Computed values

With LDA (VWN), we obtain for ordered NiIn0.5Al0.5 (#123) a computed energy gap of 0.00 eV.
With DFT (PBEsol), we obtain for B1 MgO (P = 20 GPa) a lattice parameter along the a axis of 4.071 Å, a ρ of 3.968 g/cm^3, a mean nearest-neighbour distance of 2.035 Å, a distance from magnesium to the closest atom in its first coordination shell of 2.035 Å, a longest Mg bond length in the first coordination shell of 2.035 Å and a ΔV/V of -9.575 %. In experiments on MgO (periclase, Fm-3m) at ambient pressure, a = 4.211 Å (powder, from nitrate calcined at 700 C, 90 nm crystallites) and the density is 3.57 g/cm³ (ceramic, 298 K).
With PBE+D3(BJ), we obtain for VSe2 (#164) (remark: not the ground state) an incompressibility of 40 GPa. When it is measured, the bulk modulus is 46.5 GPa (1T trigonal, 300 K, high-pressure powder x-ray diffraction).
With WC, we obtain for FePtNi6 (#123) (biaxial ε_∥ = -3%, (001) plane) a N(E) within ~0.2 eV of E_F of 1.232 states/eV per atom, a spin polarisation near the Fermi level of -61.03 % and a max. atomic spin moment m_s of 2.761 μB.
With DFT (PBEsol), we obtain for AgNCO (#160) (lattice parameters set to NaNCO values) (remark: without LO-TO splitting) an ω_max(Γ) of 2193 cm-1.
Calculations on Ti3NbAl2C2 (#164) (P-3m1 ordering, 0% unlike pairs) with DFT (LDA) yield a N(E) within ~0.4 eV of E_F of 0.360 states/eV per atom and a relative energy E_rel (reference: P3m1 ordering) of 12.03 meV atom⁻¹.
Calculations on half-Heusler ZrPtSn with PBE0 yield a computed E_g (direct) of 2.843 eV.
With PET-OMat-S (machine-learned potential), we obtain for WPdGe2 (#4) a modulus of rigidity (Hill average) of 59.59 GPa and an E_VRH of 158.1 GPa.
Calculations on K4InTaCl12 (#166) (biaxial ε_∥ = -3%, (0001) plane) with HSE06@PBE yield a computed energy gap of 2.94 eV.
With DFT (PBE), we obtain for ordered W0.5Mo0.5O3 (#99) (-1.5% (001) biaxial strain, out-of-plane dimension fixed) an E_strain of 10.15 meV atom⁻¹ and an average in-plane stress (tensile positive) of -7.218 GPa.
Calculations on Li8PbO6 (#148) (ε_[0001] = +0.8%, uniaxial) with DFT (PBEsol) yield an electron effective mass of 0.65 m_e.
Calculations on Ta3Li (#223) with DFT (PBEsol) yield a volume per atom of 16.8 Å3/atom.